With rev-vdW-DF2, we obtain for orthorhombic Sb₂S₃ a volume of 24.2 Å³ per atom. In the lab, it shows a volume of 24.30 Å³/atom (diffraction).

With HSE06, we obtain for SnCr₆Si in P3̄ (remark: doubtful: it includes the strain energy of another functional's geometry) a formation energy of 0.81 eV per atom.

Calculations on ScAuSn in P-6m2 with HSE06 yield a calculated band gap of 0.00 eV.

With mBEEF, we obtain for orthorhombic Cu₃Ge a density of states within about 0.4 eV of the Fermi level of 0.256 states/eV per atom.

With DD-RSH-CAM, we obtain for C28H16N2 in C2/c (at 6 GPa) a calculated smallest direct gap of 2.784 eV.

With r²SCAN, we obtain for A15 Ti₃Sb a volume of 17.7 Å³ per atom. Experiment gives Ti3Sb (Pm-3n) a volume of 17.76 Å³/atom (diffraction).

Calculations on ZnMgGe in P6₃/mmc with OFR2 (remark: doubtful) yield a density of states within about 0.2 eV of the Fermi level of 0.136 states/eV per atom.

Calculations on Sc2CoPb in P4/mmm with HISS yield a spin polarisation near the Fermi level of -10.00 %.

With rVV10, we obtain for CH₇P₇O₄ in Pc a formation energy of -0.40 eV per atom.

Calculations on Mo₄TaCo in Cmmm with r²SCAN yield a net magnetic moment of 0.40 μB per atom.

With SevenNet-l3i5 (machine-learned potential), we obtain for SnGeS2 in P4/mmm a formation energy of -0.28 eV per atom.

With r²SCAN, we obtain for YInSe₂ in Cccm a formation energy of -1.24 eV per atom.